Calculated properties

cubic dirubidium telluride was studied in DFT (PBE), where its CBM effective mass equals 0.30 m_0. In the lab, SiC (F-43m) shows a band gap of 2.3 eV (3C, indirect). Within GW (G₀W₀@PBE), zincblende carborundum is found to have a calculated energy gap of 2.23 eV. Within DFT (r2SCAN), NaCl-type lanthanum monosulphide is found to have a DOS within ~0.2 eV of E_F of 0.560 states/eV per atom, a Fermi-surface average of v_F of 7.146 10⁵ m/s, a direction-averaged Drude plasma frequency of 5.829 eV and a direction-averaged ρλ of 11.25 10⁻¹⁶ Ω m². As measured, Ba (Im-3m) has a bulk modulus of 10.3 GPa (300 K). Within DFT (PBEsol), elemental barium (Im-3m) is found to have a bulk modulus B_0 of 9 GPa. bcc elemental tantalum (-0.5% biaxial strain in the (001) plane) was studied in CHGNet 0.3.0 (machine-learned potential), where its strain energy equals 0.315 meV per atom and its half-trace of the in-plane stress tensor (compression negative) equals -0.547 GPa. In experiments on unstrained SnO2 (P42/mnm), the electron mass is 0.3 m_e (density-of-states). Within DFT (PBEsol), rutile tin(IV) oxide (P4₂/mnm) (+0.75% biaxial strain in the (001) plane) is found to have a CBM effective mass of 0.18 m_0. Within DFT (PBE), δ-tungsten mononitride is found to have a DOS within ~0.2 eV of E_F of 0.510 states/eV per atom, a Fermi-surface average of v_F of 7.106 10⁵ m/s, a direction-averaged Drude plasma frequency of 8.325 eV, a Drude plasma frequency for light polarized in the basal plane of 8.102 eV, a Drude plasma energy ħω_p along the c axis of 8.754 eV and a direction-averaged ρλ of 5.272 10⁻¹⁶ Ω m². In the lab, Ti (P63/mmc) at ambient pressure shows a plasma energy of 2.52 eV (Drude fit by eye to infrared optical constants). fcc titanium (at 4 GPa) was studied in DFT (PBEsol), where its DOS within ~0.2 eV of E_F equals 1.582 states/eV per atom, its Fermi-surface average of v_F equals 3.712 10⁵ m/s, its direction-averaged Drude plasma frequency equals 6.259 eV and its direction-averaged ρλ equals 5.078 10⁻¹⁶ Ω m².